Simulation summary

Compound; Space group; System; Method; Remark; Mean atomic volume [Å³/atom]; experiment
Zn2Sb2O7; C2/m; -; HSE06; -; 15; -
ZnSnAsP; I212121; -; HSE06; -; 24; -
Y3Pd2In3; P-62m, hexagonal; -0.8% biaxial strain in the (0001) plane; r²SCAN+D3(BJ); -; 23; -
Hf2S3Se; C2/m, monoclinic; -; r²SCAN+D3(BJ); -; 24; -
Be2Mg3Se2Te3; R3m; +2% biaxial strain in the (0001) plane; HSE06; -; 27; -
CoIrAgCu; Pmm2; -; PBEsol; -; 13; -
Sr2Pt3Ag4; Fmmm, orthorhombic; -; HSE06; -; 21; -
Zn2CuGaSe4; Amm2, orthorhombic; -; PBEsol; -; 22; -
cubic PbHfO3; Pm-3m, cubic; -; r²SCAN; -; 14; PbHfO3 (Pbam): volume = 14.12 Å³/atom (diffraction)
Sn3SiS4Se4; P2/m; +1.5% biaxial strain in the (100) plane; PET-OMAD-S+D3(BJ) (machine-learned potential); doubtful: it relaxed to a cell whose proportions differ from the given one's by over 8%; 22; -
Cs4IrS4; C2/m, monoclinic; -; r²SCAN; not the ground state; 36; -
CrAs; I4_1md, tetragonal; -; PBEsol; -; 14; CrAs (Pnma): volume = 15.57 Å³/atom (diffraction)
Zr3Ni4Si3Ge; Imm2; -3% biaxial strain in the (001) plane; PBEsol; -; 14; -
LuNi3Si2; P6/mmm, hexagonal; +1% biaxial strain in the (0001) plane; r²SCAN; -; 14; -
Mg3MnN2O; P4/mmm; -; TM; -; 11; -
Mg2HfPb; P4/mmm; -; HSEsol; -; 21; -
Ru11Si5; Pm-3m, cubic; -; PBEsol; -; 13; -
Sr2Bi2S7; Imma; -; PBEsol; -; 26; -
Ge3SeTe2; Pmmn, orthorhombic; -1% biaxial strain in the (100) plane; HSE06; -; 25; -
MnCo2Ge; Fm-3m, cubic; +1.6% biaxial strain in the (001) plane; BLYP; -; 12; -
La3PdNi2; P4/mmm, tetragonal; -; PBEsol; -; 22; -
MgTe; R-3m, rhombohedral; -; r²SCAN+D3(BJ); -; 33; MgTe (P63mc): volume = 32.42 Å³/atom (diffraction)
Nb2Cr3Fe; R-3m, rhombohedral; -; r²SCAN; doubtful; 14; -
monoclinic Ba2BiTaO6; -; -; LDA; -; 15; -